Simulation summary

According to HSE06, SnSi4Ge3C2 in Imm2, orthorhombic has a calculated energy band gap of 0.00 eV. According to evGW0@r2SCAN, MgCdTeS in Pm, monoclinic (shear strain of +3.6% between the [001] and [010] directions) has a calculated energy band gap of 2.34 eV. According to HSE06, ZnAl2S4 in P-42m has a calculated energy band gap of 4.09 eV. In the lab, ZnAl2S4 (spinel, Fd-3m) shows a band gap of 3.42 eV. At the M06-2X level, 2H-silver aluminate (biaxial ε∥ = -0.75%, (11-20) plane) shows a calculated energy band gap of 6.58 eV. Measurements on unstrained AgAlO2 (Pna21) find a band gap of 2.95 eV (powder).